Q: What does optB88-vdW give for a neutral rhenium-site vacancy (V_{Re}) in MoReS₃Se in P3m1, No. 156 (24-atom cell, from the pure elements) (remark: doubtful: it includes the strain energy of another functional's geometry)?
A: The formation energy E_f is 0.87 eV.

Task: estimate the WC result for antiperovskite Ca3PbO in Pm-3m.
Answer: cell volume per atom 22.2 Å^3/atom
Experiment gives Ca3PbO (Pm-3m) a volume of 22.77 Å³/atom (diffraction).

Q: What does LDA give for intermetallic FePd₃ in Pmmm, No. 47?
A: The density of states within about 0.4 eV of the Fermi energy is 0.975 states/eV per atom, the spin polarization ratio near the Fermi energy is -35.21 % and the highest spin moment of any atom is 3.192 μ_B.
Experimentally, FePd3 (Cu3Au type, Pm-3m) has an ordered moment of 2.7 μB (for Fe).

Q: What does LDA give for iron phosphorus trisulfide (FePS₃) in C2/m, No. 12?
A: The highest spin moment of any atom is 2.962 μ_B.
In the lab, it shows an ordered moment of 4.52 μB (monoclinic layered, single crystal, for Fe, 2 K, single-crystal neutron diffraction).

Task: estimate the rev-vdW-DF2 result for SnPtSSe₃ in C2/m, No. 12.
Answer: cell volume per atom 22.9 Å^3/atom

Task: estimate the GGA-PBE result for a neutral C vacancy in Hf2TiCN2 in I4/mmm (30-atom cell).
Answer: average displacement of first-nearest-neighbor atoms away from the defect site 0.101 Å and greatest distance moved by any host atom 0.134 Å

Q: What does GGA-PBEsol give for the hafnium tungsten oxide HfWO₅ in Pm, No. 6?
A: The heat of formation is -2.68 eV atom⁻¹.

Q: What does HSE06 give for a neutral nitrogen-site vacancy (V_{N}) in Al₂NP in R3m, No. 160 (28-atom cell) (remark: doubtful: the moment doesn't fit the electron count, so bands are partly filled on this k-mesh)?
A: The calculated maximum gap around the Fermi energy is 0.371 eV, the calculated HOMO-LUMO energy gap ΔEHL is 0.000 eV, the net μ_spin per cell is 1.997 μ_B and the highest spin moment of any atom is 0.087 μ_B.

Task: estimate the PET-MAD-S 1.6+D3(BJ) (machine-learned potential) result for the (100) facet of intermetallic BaSrBi in Imm2, No. 44 (10.3 Å film).
Answer: surface energy σ 0.49 J m-2

Q: What does LDA give for the hafnium zirconium selenide HfZrSe₄ in C2/m, No. 12 (remark: doubtful: the gap is so narrow that the bands may be inverted)?
A: The effective mass of electrons is 0.39 mₑ.

Task: estimate the rSCAN result for lithium gallium sulfide (LiGaS₂) in P3̄m1, No. 164.
Answer: effective mass of electrons 0.39 mₑ

Task: estimate the r²SCAN result for the (112̄0) facet of B₂NP in R3m, No. 160 (4.3 Å film).
Answer: mean NN distance 1.612 Å, z_max − z_min of the slab's atomic positions 3.609 Å and shortest interatomic distance 1.449 Å

Task: estimate the GGA-PBE result for the (110) surface of Be2MnCo in Fm-3m (3.7 Å film).
Answer: net spin moment 1.02 μ_B/atom

Task: estimate the PET-OMat-S (machine-learned potential) result for lead at the indium position (Pb_{In}) in scandium indium nitride Sc₃InN₄ in I4/mmm, No. 139 (1 in 4).
Answer: energy of substitution 2.15 eV

Q: What does r²SCAN give for Zr₄CN₃ in C2/m, No. 12?
A: The lattice parameter along the a axis is 12.34 Å, the b is 3.212 Å and the unit cell dimension c is 5.559 Å.

Q: What does GGA-PBE give for a sheet of Mn2PAsS6?
A: The lattice parameter along the a axis is 5.994 Å and the height difference Δz between the highest and lowest atoms is 3.112 Å.

Q: What does GGA-PBE give for gallium at the germanium position (Ga_{Ge}) in brunogeierite (GeFe₂O₄) (1 in 4)?
A: The energy of substitution is -1.09 eV.

Q: What does HSE06 give for a neutral selenium-site vacancy (V_{Se}) in a sheet of Al₂SeS (36-atom cell) (remark: doubtful)?
A: The E_vac − E_CBM is 3.96 eV.

Q: What does r²SCAN give for a neutral gallium-on-aluminum antisite defect (Ga_{Al}) (site 1 of 2) in scandium gallium aluminum selenide ScGaAl₂Se₆ in R3, No. 146 (40-atom cell, from the pure elements)?
A: The formation energy E_f is 1.10 eV.

Task: estimate the r²SCAN result for bismuth at the tin position (Bi_{Sn}) (site 5 of 6) in Sn₆Ge₃Si₅ in P1, No. 1 (1 in 12) (remark: doubtful).
Answer: density of states within about 0.4 eV of the Fermi energy 0.143 states/eV per atom

Q: What does HSE06@PBE give for a 2D slab of Sn₂GeS₂Se₄ in Cm, No. 8 (2 layers) (remark: doubtful)?
A: The E_vac − E_CBM is 5.23 eV.

Q: What does GGA-PBEsol give for a 2D slab of Si₄H (with Cl for the outermost H)?
A: The calculated lowest direct bandgap is 1.512 eV.

Q: What does PET-OMat-S (machine-learned potential) give for the (110) facet of intermetallic CoPd₂Ni₂ in I4mm, No. 107 (7.4 Å film)?
A: The surface energy σ is 1.85 J m-2.

Task: estimate the r2SCAN+D3(BJ) result for a neutral zinc-on-tellurium antisite defect (Zn_{Te}) in Zn₃SSeTe in P3m1, No. 156 (24-atom cell).
Answer: calculated maximum gap around the Fermi energy 0.839 eV and calculated HOMO-LUMO energy gap ΔEHL 0.033 eV